DFT results

CaNi2Si [Pmmn] | HSE | mean atomic volume: 16.8 Å^3/atom [observed: CaNi2Si (P63/mmc): volume = 17.16 Å³/atom (diffraction)]
Cs2AgF5 [P4/mmm] | GGA-PBEsol (remark: doubtful: it relaxed to a cell whose proportions differ from the given one's by over 8%) | mean atomic volume: 22.0 Å^3/atom
CsS [Immm, #71] | PBEsol+D3 | mean atomic volume: 40.3 Å^3/atom [observed: volume = 43.97 Å³/atom (diffraction)]
ErPdCu<sub>4</sub> [F-43m, #216] | SevenNet-0 (machine-learned potential) | mean atomic volume: 14.5 Å^3/atom
Mg<sub>2</sub>Hg<sub>2</sub>TeSe<sub>3</sub> [Fmm2, #42] | MS0 | mean atomic volume: 29.2 Å^3/atom
zircon-type HfSiO<sub>4</sub>, +0.5% strain applied along the [001] axis | r²SCAN+rVV10 | mean atomic volume: 10.7 Å^3/atom [observed: unstrained HfSiO4 (I41/amd): volume = 10.73 Å³/atom (diffraction)]
BaHgSe2 [Amm2] | r²SCAN | mean atomic volume: 31.9 Å^3/atom [observed: BaHgSe2 (Pmc21): volume = 30.76 Å³/atom (153 K, diffraction)]
trigonal Se [P3121], +1.5% biaxial strain in the (0001) plane | r²SCAN+D3(BJ) | mean atomic volume: 27.6 Å^3/atom [observed: unstrained Se (P3121): volume = 27.26 Å³/atom (diffraction)]
Mo<sub>2</sub>C [Pnnm, #58] | HSE | mean atomic volume: 12.1 Å^3/atom
AgNCO [Cmcm, #63] | LDA (remark: doubtful: it relaxed to a cell whose proportions differ from the given one's by over 8%) | mean atomic volume: 14.2 Å^3/atom
Al<sub>2</sub>AuZn<sub>3</sub> [R-3m, #166] | MACE-MPA-0 (machine-learned potential) | mean atomic volume: 16.5 Å^3/atom
tetragonal zircon BiVO<sub>4</sub>, +4.5% strain applied along the [001] axis | PET-OMAD-S (machine-learned potential) | mean atomic volume: 14.4 Å^3/atom [observed: unstrained BiVO4 (I41/amd): volume = 14.63 Å³/atom (diffraction)]
Mo<sub>8</sub>Pd [I4/mmm, #139] | HISS | mean atomic volume: 15.4 Å^3/atom
LiAlSi [F-43m, #216] | MS2 | mean atomic volume: 17.2 Å^3/atom [observed: volume = 17.38 Å³/atom (diffraction)]
CuGeBiTe [R3m, #160] | r²SCAN+D3(BJ)-ATM | mean atomic volume: 28.2 Å^3/atom
Zr8SnGe3 [I4mm] | HSE | mean atomic volume: 20.7 Å^3/atom
Ag<sub>2</sub>Sb [Fm-3m, #225] | AM05 | mean atomic volume: 22.9 Å^3/atom
stannite Ag<sub>2</sub>ZnSnS<sub>4</sub> | GGA-PBEsol | mean atomic volume: 22.2 Å^3/atom
KNaCu<sub>2</sub>Se<sub>2</sub> [P-3m1, #164] | GGA-PBEsol | mean atomic volume: 21.6 Å^3/atom
GaAlSb<sub>2</sub> [R3m, #160] | r²SCAN | mean atomic volume: 29.2 Å^3/atom
Zr<sub>2</sub>TiSe<sub>3</sub>H<sub>3</sub>I<sub>3</sub> [Cm, #8] | rVV10 | mean atomic volume: 20.6 Å^3/atom
Ca<sub>5</sub>Se<sub>4</sub>Te [I4/m, #87], -2% equibiaxial strain in (001) | r²SCAN | mean atomic volume: 26.5 Å^3/atom
L21 VRu<sub>2</sub>Si, under 5 GPa pressure | LAK (remark: not the ground state) | mean atomic volume: 13.0 Å^3/atom
MgWO4 [I41/a] | MS1 | mean atomic volume: 11.1 Å^3/atom [observed: MgWO4 (P2/c): volume = 10.98 Å³/atom (diffraction)]